{"formula": "Bi1 Ga2 In1 Sb2 Te9", "sg": "Cm", "xc": "SOGGA", "calculated energy band gap [eV]": 0.0}
{"formula": "Ir4 Mg1 Sc5", "sg": "P4/mmm", "xc": "HSEsol", "calculated energy band gap [eV]": 0.0}
{"formula": "Ge1 Mo1 Pt2 Si2", "case": "film with its surfaces parallel to the (010) planes, thickness: approx. 9 Å, indexing: ordered cell, substitution: Ni for outermost Si", "xc": "GGA-PBEsol", "calculated energy band gap [eV]": 0.0}
{"formula": "(10-10)-oriented Mo1 Ta5 surface", "sg": "P-3m1", "case": "slab thickness = 15.9 Å", "xc": "HSE06 hybrid DFT", "calculated energy band gap [eV]": 0.0}
{"formula": "Au1 O4 S1", "sg": "I-4", "xc": "DFT-LDA", "calculated energy band gap [eV]": 0.0}
{"formula": "(11-20)-oriented Mg1 Pb3 S2 Se2 surface", "sg": "R3m", "case": "slab thickness = 10.3 Å", "xc": "HISS+SOC", "calculated energy band gap [eV]": 0.9}
{"formula": "(110)-oriented Ga1 Mn1 Si1 surface", "sg": "I4/mmm", "case": "slab thickness = 8.3 Å", "xc": "HSE06 hybrid DFT", "calculated energy band gap [eV]": 0.0}
{"formula": "La1 Lu1 O3", "sg": "P3m1", "xc": "HSE06@PBE", "calculated energy band gap [eV]": 6.0, "measured": "La1 Lu1 O3 (perovskite, Pnma): optical gap 5.6 eV"}
{"formula": "Br3 Cs2 F2 I1", "sg": "I4mm", "xc": "HISS", "calculated energy band gap [eV]": 3.7}
{"formula": "NaCd4As3", "sg": "R-3m", "case": "(11-20) surface, 11.1 Å film", "xc": "SOGGA", "calculated energy band gap [eV]": 0.0}
{"formula": "(001)-oriented Ni4 P2 Ta1 surface", "sg": "P42/mnm", "case": "slab thickness = 7.0 Å", "xc": "r2SCAN meta-GGA", "calculated energy band gap [eV]": 0.0}
{"formula": "Sc2GaAl2N5", "sg": "F222", "xc": "r2SCAN meta-GGA", "calculated energy band gap [eV]": 2.5}
{"formula": "(11-20)-oriented F6 In1 Mn1 V1 surface", "sg": "P312", "case": "slab thickness = 8.2 Å", "xc": "HISS", "remark": "doubtful: the cells may differ in a second way, such as a distortion that only some of them made, so their differences needn't come from the stated change", "calculated energy band gap [eV]": 3.8}
{"formula": "(010)-oriented Pb4 Se4 Sn1 Te1 surface", "sg": "Cm", "case": "slab thickness = 8.7 Å", "xc": "HSE06 hybrid DFT", "calculated energy band gap [eV]": 1.4, "measured": "bulk Pb4 Se4 Sn1 Te1 (alloy, Fm-3m): band gap 0.14 eV (300 K, handbook value)"}
{"formula": "Au2Ag3", "sg": "C2/m", "xc": "GGA-PBEsol", "calculated energy band gap [eV]": 0.0}
{"formula": "Rh1 Sb2 Sr6", "case": "film with its surfaces parallel to the (10-10) planes, thickness: approx. 8 Å, indexing: ordered cell, substitution: Ba for outermost Sr", "xc": "r2SCAN meta-GGA", "calculated energy band gap [eV]": 0.0}
{"formula": "HgSnBi2", "sg": "Fm-3m", "case": "(110) surface, 8.1 Å film", "xc": "GGA-PBEsol", "calculated energy band gap [eV]": 0.0}
{"formula": "Co2ZnGe", "sg": "P4/mmm", "case": "(110) surface, 8.0 Å film", "xc": "HSE06 hybrid DFT", "calculated energy band gap [eV]": 0.0}
{"formula": "(100)-oriented Co5 Ir1 Ni1 surface", "sg": "I4mm", "case": "slab thickness = 6.3 Å", "xc": "HSE06 hybrid DFT", "calculated energy band gap [eV]": 0.0}
{"formula": "(110)-oriented Pd2 Sr1 Zr1 surface", "sg": "P4/mmm", "case": "slab thickness = 4.8 Å", "xc": "HISS", "calculated energy band gap [eV]": 0.0}
{"formula": "(100)-oriented Mo1 Ni2 Pt1 surface", "sg": "I4/mmm", "case": "slab thickness = 7.5 Å", "xc": "DFT-LDA", "calculated energy band gap [eV]": 0.0}
{"formula": "(100)-oriented Ba2 F6 Mg1 surface", "sg": "I4/mmm", "case": "slab thickness = 4.0 Å", "xc": "HSE12s+SOC", "calculated energy band gap [eV]": 8.7}
{"formula": "Ga1 Pd1 Ru1 Zn1", "sg": "F-43m", "xc": "MS0", "calculated energy band gap [eV]": 0.0}
{"formula": "(101)-oriented Ga2 Hf1 Mo2 surface", "sg": "P4/mbm", "case": "slab thickness = 10.6 Å", "xc": "optB88-vdW", "calculated energy band gap [eV]": 0.0}
{"formula": "(010)-oriented Bi2 Ge1 Se5 Sn1 surface", "sg": "Cm", "case": "slab thickness = 5.8 Å", "xc": "HSE06 hybrid DFT", "calculated energy band gap [eV]": 1.8}
{"formula": "(100)-oriented Ge2 La1 Rh1 Zn1 surface", "sg": "I-4m2", "case": "slab thickness = 6.2 Å", "xc": "HSE06 hybrid DFT", "calculated energy band gap [eV]": 0.0}
{"formula": "ZrRhIn", "sg": "Amm2", "xc": "HSEsol", "calculated energy band gap [eV]": 0.0}
{"formula": "RhPt4Al5", "sg": "P4/m", "xc": "optPBE-vdW", "calculated energy band gap [eV]": 0.0}
{"formula": "Ir1 O4 Sc1", "sg": "P21/c", "xc": "HISS", "remark": "doubtful", "calculated energy band gap [eV]": 0.2}
{"formula": "Ca4 Ge4 In1 Sn1", "sg": "P4/m", "xc": "HSE06 hybrid DFT", "calculated energy band gap [eV]": 0.0}
{"formula": "HfZr3Ni4Ga2Sb2", "sg": "C2", "xc": "HSE06 hybrid DFT", "calculated energy band gap [eV]": 0.7}
{"formula": "MnAl", "sg": "P4/mmm", "case": "(101) surface, 10.7 Å film", "xc": "HSE06 hybrid DFT", "calculated energy band gap [eV]": 0.0}